In experiments on YbNaO2 (R-3m), a = 3.351, c = 16.523 Å (single crystal, 296 K, single-crystal X-ray diffraction). HSE06 predicts that YbNaO2 (R-3m) has a lattice parameter a of 3.316 Å, a c of 16.48 Å, a density of 7.236 g cm⁻³ and a mean nearest-neighbour (NN) spacing of 2.296 Å.
r2SCAN gives CuTa9 (Cmmm) (at 3 gigapascals) a lattice parameter a of 3.336 Å, a unit cell dimension b of 4.578 Å, a c of 22.61 Å, a density of 16.27 g cm⁻³, a mean nearest-neighbour (NN) spacing of 2.771 Å and a min. Ta–1NN distance of 2.639 Å.
PBEsol predicts that ZnPd (Pmmn) has a lattice parameter a of 2.791 Å, a unit cell dimension b of 3.815 Å, a c of 5.274 Å, a density of 10.16 g cm⁻³ and a mean nearest-neighbour (NN) spacing of 2.594 Å.
r2SCAN gives GeBi2S2Te2 (Pmm2) (at 2 GPa) a lattice parameter a of 5.812 Å, a unit cell dimension b of 5.982 Å, a c of 11.70 Å, a density of 6.610 g cm⁻³, a mean nearest-neighbour (NN) spacing of 2.645 Å and a min. S–1NN distance of 2.271 Å.
r2SCAN predicts that ordered Sn2CdSe1.5Te1.5 (P2/m) (at 2 gigapascals) has a lattice parameter a of 7.411 Å, a unit cell dimension b of 4.293 Å, a c of 10.33 Å, a density of 6.663 g cm⁻³, a mean nearest-neighbour (NN) spacing of 2.964 Å and an average distance from the Cd site to its 6 nearest neighbors of 2.948 Å.
r2SCAN predicts that Cu3AsS3Se (Cm) (-0.75% biaxial strain in the (010) plane) has a lattice parameter a of 7.515 Å, a unit cell dimension b of 7.554 Å, a c of 6.455 Å, a density of 4.889 g cm⁻³, a mean nearest-neighbour (NN) spacing of 2.274 Å and a min. S–1NN distance of 2.255 Å.
r2SCAN gives Sn2Cd2MgSe5 (R3m) (ordered R3m structure with 20% unlike-atom pairs) a lattice parameter a of 4.086 Å, a c of 50.30 Å, a density of 6.037 g cm⁻³ and a mean nearest-neighbour (NN) spacing of 2.870 Å.
HSE06 predicts that SrLu2HfO6 (R-3) has a lattice parameter a of 5.871 Å, a c of 15.05 Å, a density of 7.898 g cm⁻³, a mean nearest-neighbour (NN) spacing of 2.150 Å, a min. Sr–1NN distance of 2.513 Å and a longest Sr–neighbour distance in the first coordination sphere of 2.513 Å.
r2SCAN predicts that PdAu2AgIn2 (R3m) has a lattice parameter a of 4.190 Å, a c of 25.18 Å, a density of 10.90 g cm⁻³ and a mean nearest-neighbour (NN) spacing of 2.763 Å.
Experimentally, Sr3GeO (Pnma) has a = 7.133, b = 10.097, c = 7.145 Å (diffraction, on the paper's own axes). r2SCAN gives Sr3GeO (Pnma) (+1.5% biaxial strain parallel to (001)) a lattice parameter a of 7.273 Å, a unit cell dimension b of 10.28 Å, a c of 7.075 Å, a density of 4.415 g cm⁻³, a mean nearest-neighbour (NN) spacing of 2.704 Å and a min. O–1NN distance of 2.572 Å.
r²SCAN+rVV10 gives Sn4H8N2S2 (C2/c) (-1% biaxial strain parallel to (001)) a lattice parameter a of 14.13 Å, a unit cell dimension b of 5.492 Å, a c of 13.39 Å, a density of 3.717 g cm⁻³, a mean nearest-neighbour (NN) spacing of 1.769 Å and a min. H–1NN distance of 1.706 Å.
r2SCAN predicts that Ag6AuCuSc4 (I4mm) has a lattice parameter a of 4.960 Å, a c of 17.65 Å, a density of 8.317 g cm⁻³ and a mean nearest-neighbour (NN) spacing of 2.851 Å.